Formula	Space group	Case	Method	Remark	Result	lab value
Pt3Se8V	P2/m	-	PBE+D3(BJ)	-	formation energy -0.40 eV atom⁻¹	-
AgAlCoCu	I-4m2	-1% biaxial strain parallel to (001)	PBEsol	-	magnetic moment per atom 0.00 μB per atom	-
C3GePb4	R3m	-	PET-OMat-S (machine-learned potential)	doubtful: it includes the strain energy of another functional's geometry	formation energy 1.22 eV atom⁻¹	-
bcc Ag	-	-	PBEsol	-	atomic volume 16.8 A^3/atom	Ag (Fm-3m): volume = 16.87 Å³/atom (diffraction)
O4PbSi	Cmmm	-	SCAN	-	formation energy -1.72 eV atom⁻¹	-
S2Se2VW	P-6m2	-	LDA	doubtful: it includes the strain energy of another functional's geometry	formation energy -0.90 eV atom⁻¹	-
TaRuCoAl	P4mm	+1.5% biaxial strain in the (001) plane	PET-OMAD-S (machine-learned potential)	-	atomic volume 13.9 A^3/atom	-
CGe3	P-3m1	-	PBE	-	volumetric mass density 5.341 g/cm3; average distance from each atom to its closest neighbor 2.156 Å; a 3.669 Å; unit-cell edge length c 12.27 Å; average C-site bond length (4 nearest neighbors) 2.156 Å	-
fluorite-type PtAl2	Fm-3m	-	r2SCAN	-	atomic volume 17.2 A^3/atom	volume = 17.20 Å³/atom (diffraction)
Cl3Cr	-	two-dimensional crystal	PBE	-	lowest q = 0 optical phonon frequency ν_opt (minus sign if imaginary) 106.9 cm^-1	-
Ag3Bi2Ca3P	P-6	-	r²SCAN+D3(BJ)	-	lowest q = 0 optical phonon frequency ν_opt (minus sign if imaginary) 50.68 cm^-1	-
Ge2NbSi2Ti3	Pm	+1.5% biaxial strain parallel to (001)	PET-MAD-S 1.6 (machine-learned potential)	-	atomic volume 16.0 A^3/atom	-